DFT results

crystal, space group, functional, volume [Å3/atom], expt.
orthorhombic Sr5Ca2Sn3N2, No. 65, r²SCAN, 27.7, -
monoclinic RbAgRu2O8, No. 12, r²SCAN, 17.3, -
LuUCu4Si4, P4/mmm, r²SCAN, 15.4, -
orthorhombic CsGdMgTe3, No. 63, r²SCAN+rVV10, 37.5, -
monoclinic tetracarbonyldichloroosmium(II), No. 15, r²SCAN+rVV10, 17.2, volume 17.95 Å³/atom (diffraction)
hexagonal Ti2IrPdAl2, No. 187, r²SCAN, 15.0, -
monoclinic Hf5In2, No. 12, r²SCAN, 22.0, -
Cs3ScPu2Te6, C2/m, r²SCAN+rVV10, 39.1, -
BaYIn, P4/nmm, r²SCAN, 37.8, -
monoclinic (CO2)(Cl2), No. 12, r²SCAN+rVV10, 19.4, -
orthorhombic CsRbPdI4, No. 47, r²SCAN+rVV10, 46.5, -
orthorhombic Mg3Ag2Zn9, No. 71, r²SCAN, 16.8, -
tetragonal CoRh4Ir4, No. 139, r²SCAN, 13.7, -
Ba2Ag4SbAs3, P-4m2, r²SCAN, 24.4, -
monoclinic Sr2PdAu, No. 11, r²SCAN, 28.4, -
orthorhombic Sc3SbO7, No. 63, r²SCAN, 11.4, -
monoclinic Cs5SrBr6, No. 12, r²SCAN+rVV10, 45.0, -
monoclinic Tl2PuCl6, No. 12, r²SCAN+U, 31.0, -
YAl2, P63/mmc, r²SCAN, 20.2, -
triclinic LiAc4Ti3O12, No. 2, r²SCAN+U, 12.8, -
orthorhombic CaAl3, No. 59, r²SCAN, 21.3, -
C8H6EuNO8, P-1, r²SCAN+rVV10, 10.6, "volume 11.24 Å³/atom (93 K, diffraction)"
Er2YbSe4, Pnma, r²SCAN+rVV10, 25.4, -
triclinic C12H12AgN3O5, No. 2, r²SCAN+rVV10, 9.2, -
monoclinic C12H11N3O, No. 4, r²SCAN+rVV10, 9.1, -
tetragonal Co2GaGe, No. 123, r²SCAN, 11.8, -
orthorhombic BaNiGa4, No. 51, r²SCAN, 20.4, -
La6IrPd5, Immm, r²SCAN, 24.4, -
orthorhombic LaMgPd2, No. 59, r²SCAN, 21.9, -
Ba2Ce3S8, C2/m, r²SCAN+rVV10, 31.0, -
tetragonal YMnRuSi2, No. 119, r²SCAN, 16.3, -
Ba3Pu2O7, C2/m, r²SCAN+U, 18.1, -